Simulation summary

Within PET-OMAD-S+D3(BJ) (machine-learned potential), InGa2Al3As6 (P3m1, #156) ((0001)-plane biaxial strain: +1.5%) is found to have a volume of 23 Å³/atom.

Al2Pd3Zn (P4/mmm) was studied in r2SCAN, where its volume equals 14 Å³/atom.

Within HISS, ordered Mg0.8Zn0.2Se (R3m, #160) is found to have a bulk modulus B_0 of 54 GPa.

ScIr2Ga4 (R-3m, #166) was studied in vdW-DF3-opt2, where its calculated electronic band gap equals 0.0 eV.

Within HSE06, InGa2AlAs4 (P-42m) is found to have a calculated smallest valence-to-conduction band gap at the same k-point of 1.354 eV.

Within LDA, Be4SO3 (P-43m, #215) is found to have a CBM effective mass of 0.70 m_e.

ordered MgMnSi0.75Ge0.25 (I4mm, #107) (+1% [110] uniaxial strain) was studied in HISS (remark: not the ground state; doubtful), where its volume equals 19 Å³/atom.

Ca2AgSn (P4/mmm) was studied in PBEsol, where its ΔE_f equals -0.5 eV atom⁻¹.

Y2Mn2FeCoGe4 (C222) was studied in TM (remark: doubtful: it includes the strain energy of another functional's geometry), where its ΔE_f equals -0.6 eV atom⁻¹.

Within PBEsol, ordered La2Se2.75S0.25 (Pm, #6) is found to have a volume of 27 Å³/atom.

Within PBEsol, CuNiGaAl (P4mm) is found to have a wavenumber of the lowest-lying optical phonon at the Brillouin zone centre (negative if imaginary) of 131.1 cm^-1, an ab-plane electron-phonon resistivity at 300 K of 7.805 uOhm cm, a phonon-limited resistivity along the c axis at 300 K of 9.553 uOhm cm, a total EPC strength λ of 0.322 and a 300 K electron mean free path of 14.46 nm.

Within SevenNet-l3i5 (machine-learned potential), WRu3Si4 (R3, #146) (with the lattice vectors of WRu3Ge4) (remark: without LO-TO splitting) is found to have a highest-frequency Γ mode without LO–TO splitting of 412 cm^-1.

CaAu4P2 (R-3m, #166) was studied in HSE12, where its calculated electronic band gap equals 0.0 eV.

Within PBEsol, K2ZrCl2I4 (C2/m, #12) is found to have a calculated electronic band gap of 1.6 eV.

TiRhPdAg (Pmmm, #47) was studied in optPBE-vdW, where its calculated electronic band gap equals 0.0 eV.

Ba2CuAg3O4 (C2/m, #12) was studied in r2SCAN, where its harmonic average of the effective mass of holes over crystal directions equals 0.853 m_e, its max. Γ phonon freq. (computed cell) equals 600.5 cm^-1 and its energy of mixing ΔE_mix (reference states: BaCu2O2 and BaAg2O2, both in space group I41/amd) equals -3.588 meV per atom.

Within PBEsol, Mg5ZnO6 (P-3m1, #164) (5 GPa) (remark: without LO-TO splitting) is found to have a highest-frequency Γ mode without LO–TO splitting of 698 cm^-1.

Within PBEsol, ordered SrSe0.5Te0.5 (R-3m, #166) is found to have a volume of 33 Å³/atom.

ordered ScTe0.5S0.5 (P6_3/mmc, #194) was studied in PBEsol, where its ΔE_f equals -1.7 eV atom⁻¹.

AgCu2VSe4 (P-42m, #111) was studied in HISS+SOC (remark: without LO-TO splitting), where its highest-frequency Γ mode without LO–TO splitting equals 361 cm^-1.

Measurements on unstrained AuCu (P4/mmm) find a volume of 14.39 Å³/atom (diffraction). Within rMS-RPBEl, AuCu I (+1% [100] uniaxial strain) is found to have a volume of 14 Å³/atom.

W3N (P6_322, #182) (with the lattice vectors of Ti3N) was studied in r2SCAN, where its ab-plane electron-phonon resistivity at 300 K equals 66.01 uOhm cm, its phonon-limited resistivity along the c axis at 300 K equals 61.75 uOhm cm, its total EPC strength λ equals 0.877 and its 300 K electron mean free path equals 2.172 nm.

K2SrCdNiS4 (Cm, #8) was studied in PBEsol, where its volume equals 25 Å³/atom.

Within HISS, ordered Ba0.5Sr0.5MnSnSb (Amm2, #38) is found to have a volume of 30 Å³/atom.